When CdHg3Zn2S6 (P3m1, no. 156) is calculated with HSE06, the computed band gap is 1.21 eV.

When Sc2InAl3As6 (Pm, no. 6) is calculated with PBEsol, the computed band gap is 0.00 eV.

Measurements on PdCoO2 (delafossite, R-3m) at ambient pressure find a band gap of 0 eV (metallic, no gap). We ran r2SCAN+rVV10 on delafossite PdCoO2 (P = 7.5 GPa) and found that its computed band gap is 0.00 eV.

We ran r2SCAN on BaSrGe (F-43m, no. 216) and found that its computed band gap is 0.36 eV.

When CaPbCdO2Cl2 (Cm, no. 8) is calculated with MS-B86bl, the computed band gap is 3.08 eV.

When Ni4Ag (R-3m, no. 166) is calculated with HISS, the computed band gap is 0.00 eV.

When MgGaAlSeSTe2 (P1, no. 1) is calculated with HISS, the computed band gap is 3.00 eV.

In the lab, CuAlTe2 (chalcopyrite, I-42d) at ambient pressure shows a band gap of 2.06 eV (300 K). We ran HSE06+D3(BJ) on copper aluminum ditelluride (Pm, no. 6) (P = 0.5 GPa) (remark: doubtful) and found that its computed band gap is 1.04 eV.

We ran PBEsol+DMFT on Nb4B2SnS (P-6m2, no. 187) and found that its computed band gap is 0.00 eV.

Experimentally, CdGeAs2 (phase not stated) has a band gap of 0.53 eV (crystalline state, from electrical measurements). We ran vdW-DF-cx on cadmium germanium arsenide (C2, no. 5) and found that its computed band gap is 0.00 eV.

When Lu2In (P6_3/mmc, no. 194) (lattice fixed to that of Y2In) is calculated with PBEsol+SOC, the computed band gap is 0.00 eV.

As measured, Ga2O3 (R-3c) has a band gap of 5.1 eV (α, corundum). We ran TASK on corundum-type gallium oxide and found that its computed band gap is 4.55 eV.

When Co2RhNi3Cd6 (Immm, no. 71) (lattice fixed to that of Co2RhNi3Zn6) is calculated with HSEsol, the computed band gap is 0.00 eV.

When Ti4PAsBiSb (P2/m) (-1.5% biaxial strain in the (001) plane) is calculated with r2SCAN, the computed band gap is 0.00 eV.

We ran TM on CdAg2SnTe4 (I-42m, no. 121) (remark: doubtful: the gap is so narrow that the bands may be crossed or inverted) and found that its computed band gap is 0.02 eV.

Measurements on SnO2 (phase not stated) find a band gap of 3.5 eV (before swift heavy ion irradiation). We ran r2SCAN on tin dioxide (Fddd, no. 70) and found that its computed band gap is 2.29 eV.

When BaCaSe2 (P4/mmm) is calculated with PBEsol+D3(BJ), the computed band gap is 2.00 eV.

When ZrRuAuZn (Pmmm) (on the lattice of ZrRuRhZn) is calculated with HSE06, the computed band gap is 0.00 eV.

We ran LDA on Ti3W5 (Im-3m) and found that its computed band gap is 0.00 eV.

When ordered AgBr0.5I0.5 (P4_2cm, no. 101) is calculated with r2SCAN, the computed band gap is 2.28 eV.

We ran r2SCAN on NbWAlCu (Pmm2, no. 25) (lattice fixed to that of NbWIrCu) and found that its computed band gap is 0.00 eV.

When In5Ga2As7 (I-4m2) is calculated with HSE06, the computed band gap is 0.48 eV.

We ran AM05 on KSrRhF6 (P312, no. 149) and found that its computed band gap is 1.85 eV.

We ran HSE06 on Zr2HfIn3 (P4/mmm, no. 123) and found that its computed band gap is 0.00 eV.

When Ba3MgCd2O6 (C2, no. 5) is calculated with HSE06, the computed band gap is 3.45 eV.

We ran HSE06 on BaMgZnSe3 (Cmcm, no. 63) and found that its computed band gap is 2.80 eV.

When YHfRuIr (I4/mmm) is calculated with HSEsol, the computed band gap is 0.00 eV.

We ran HSE06 on Cs2MgH4 (I4/mmm) and found that its computed band gap is 3.99 eV.

In experiments on Ga2Te5 (I4/m), the smallest direct gap is 1.36 eV (film, optical absorption corrected for scattering). When Ga2Te5 (I4/m) is calculated with PBEsol+D3(BJ), the computed band gap is 0.97 eV.

When ordered Rb0.8K0.2H (R-3m, no. 166) is calculated with HSE06, the computed band gap is 3.98 eV.

When Cu2CdSnS4 (I-42m) is measured, the band gap is 1.39 eV (tetragonal). We ran HISS on stannite copper cadmium tin sulfide and found that its computed band gap is 1.81 eV.

When LaInCN2O2 (P3m1, no. 156) is calculated with vdW-DF3-opt1, the computed band gap is 2.22 eV.